Calculated properties

Cs2AgNbTe4(013) [Fddd, No. 70] by r2SCAN+rVV10 → surface energy 0.24 J/m²
LiMnVO4 [Cmcm, No. 63], temperature: 300, mass of: Li, mass: 63.5 by Boltzmann equation in PET-OMat, on a structure that the potential relaxed and DFT didn't, with Li's mass set to 63.5 → mean lattice thermal conductivity at 300 K by the Boltzmann equation in a learned potential, with one element's mass changed 2.78 W/(m K), lattice thermal conductivity in its best direction at 300 K by the Boltzmann equation in a learned potential, with one element's mass changed 3.24 W/(m K), lattice thermal conductivity in its worst direction at 300 K by the Boltzmann equation in a learned potential, with one element's mass changed 2.08 W/(m K), ratio of the best direction's lattice thermal conductivity to the worst's at 300 K by the Boltzmann equation in a learned potential, with one element's mass changed 1.56, mean lattice thermal conductivity with one isotope of each element at 300 K by the Boltzmann equation in a learned potential, with one element's mass changed 2.82 W/(m K), mean width of the phonons, as a share of their frequency, at 300 K by the Boltzmann equation in a learned potential, with one element's mass changed 5.34 %
NdOCl [P4/nmm, No. 129], wavelength: 160, thickness: 2000, diameter: 50, bias: 3, gap: HSE06, bands: semilocal by a photodiode's simulation (drift-diffusion, with HSE06's gap and AMSET on r2SCAN's bands) → photodiode bandwidth 2.28 GHz, quantum efficiency at 160 nm 100 %, bandwidth-efficiency product 2.28 GHz, saturation current density 242.3 A/cm²
Pr3Nd2N4 [P-3m1, No. 164] by DFT (r2SCAN) → width of the hyperbolic range of photon energy 0.00 eV, chroma C* 16, lightness L* 52, redness a* -3, yellowness b* -16, least plasma energy over polarisations 1.26 eV
Sr4BiNTe [P4/nmm] by r2SCAN+rVV10 → volume 31.6 Å³ per atom
CaMg4Cu2 [P4_2/mnm, No. 136] by DFT (r2SCAN) → formation energy -0.06 eV per atom
Tm2CdGe2 [P4/mbm] by DFT (r2SCAN) → shear modulus 55 GPa, Young's modulus 136 GPa
K2Pb2Ge2O7 [P-3, No. 147] by DFT (r2SCAN) → magnetic moment 0.00 μB per atom
Nb3Pd [Cmmm] by DFT (r2SCAN) → bulk modulus 187 GPa
InV3O8 [P1, No. 1] by r2SCAN+U → magnetic moment 0.17 μB per atom
PdSnF6 [R-3, No. 148] by DFT (r2SCAN) → shear modulus 20 GPa, Young's modulus 49 GPa
Pd2CuCd [P4/mmm, No. 123] by DFT-PBEsol → shear modulus 46 GPa, Young's modulus 126 GPa
CoHf2N2 [I4/mmm], compare: mixture by LDA against the same mixture relaxed again → energy in LDA above the mixture of its competing phases -24 meV per atom
Ti5AlSb2(001) [I4/mcm, No. 140] by DFT (r2SCAN) → work function 3.66 eV
KCuZrS3 [Cmcm, No. 63] by hybrid DFT (HSE06) → calculated band gap 1.54 eV; vs measured: optical gap = 1.4 eV (at an unstated temperature, by diffuse reflectance, on a powder)
Nd2CoOs3 [R-3m] by DFT (r2SCAN) → shear modulus 31 GPa, Young's modulus 88 GPa
NaSc2S3 [P-3m1, No. 164], spin-orbit: if heavy by r2SCAN with the coupling to phonons → Sommerfeld coefficient γ in r2SCAN, with any correction for spin-orbit coupling 5.34 mJ/(mol K²)
ullmannite-type BiIrSe by DFT (r2SCAN) → volume 21.3 Å³ per atom
ZnAlSbTe [R3m, No. 160] by G0W0@r2SCAN (with r2SCAN's spin-orbit coupling added) → calculated least direct gap by G0W0 with spin-orbit coupling 2.06 eV, calculated excess of the least direct gap over the band gap by G0W0 with spin-orbit coupling 0.00 eV
Ca3Pt3Al [Cmcm] by the Boltzmann equation for a metal (on r2SCAN's electron-phonon coupling, with PBEsol's spin-orbit correction) → mean free path of electrons at 300 K in r2SCAN, with any correction for spin-orbit coupling 9.2 nm, phonon-limited resistivity at 300 K in r2SCAN, with any correction for spin-orbit coupling 28.58 μΩ cm, resistivity at 300 K of a square wire 8 nm wide in r2SCAN, with any correction for spin-orbit coupling 26.4 μΩ cm, Drude lifetime of the electrons at 300 K in r2SCAN, with any correction for spin-orbit coupling 17.8 fs, ratio of the highest to the lowest resistivity by direction in r2SCAN, with any correction for spin-orbit coupling 3.99, phonon-limited resistivity at 300 K along the best direction in r2SCAN, with any correction for spin-orbit coupling 15.73 μΩ cm
Y2Fe2Si2B [C2/m, No. 12] by DFT (r2SCAN) → bulk modulus 102 GPa
AgIn3P2Te2 [P-4m2, No. 115] by Boltzmann equation in r2SCAN → share of the lattice thermal conductivity that is tunnelling between modes at 300 K by the Boltzmann equation in r2SCAN 3.35 %, ratio of the best direction's lattice thermal conductivity to the worst's at 300 K by the Boltzmann equation in r2SCAN 2.27, lattice thermal conductivity in its worst direction at 300 K by the Boltzmann equation in r2SCAN 1.35 W/(m K), mean width of the phonons, as a share of their frequency, at 300 K by the Boltzmann equation in r2SCAN 2.43 %, mean lattice thermal conductivity in r2SCAN at 300 K 2.5 W/(m K)
MgCr2Se4(310) [Fd-3m, No. 227] by DFT (r2SCAN) (remark: may be polar) → surface energy 0.74 J/m²
ScInS3 [R3c, No. 161], temperature: 300 by hybrid DFT (HSE06) → lattice thermal conductivity along c at 300 K by the Boltzmann equation in HSE06 3.47 W/(m K)
La3In2Ga3O12 [Ia-3d] by DFT (r2SCAN) → calculated Kane energy of the transition across the least direct gap 0.00 eV
Cu2InAlS4 [I-4] by an optimally tuned hybrid (PBE-based) → tuned share of exact exchange at short range 25.2 %, spread of the Wannier function that it's tuned on 3.57 Å²
CaMn2As2 [P-3m1, No. 164] by DFT (r2SCAN) → largest atomic moment 4.05 μB, magnetisation 0.00 T, lead of parallel spins over the best other order -329 meV per magnetic atom
Ga2GeO4 [Ama2] by DFT (r2SCAN) → volume 14.7 Å³ per atom
Ca2Mo3O8 [P-1] by HSE06, on the structure from r2SCAN+U → electronic permittivity 4.56
GaTa4Te4Se4 [F-43m] by DFT (r2SCAN) → density 8.17 g/cm³, energy above competing phases -7 meV/atom, cohesive energy 4.83 eV/atom, states at Fermi level 0.71 per eV per atom
CoSc7Cl12 [R-3, No. 148] by r2SCAN+rVV10 → density 2.92 g/cm³, energy above competing phases -44 meV/atom, cohesive energy 4.65 eV/atom
Sc3Ga5O12 [Pm, No. 6] by hybrid DFT (HSE06) → calculated least direct gap 4.87 eV, calculated band gap with spin-orbit coupling 4.87 eV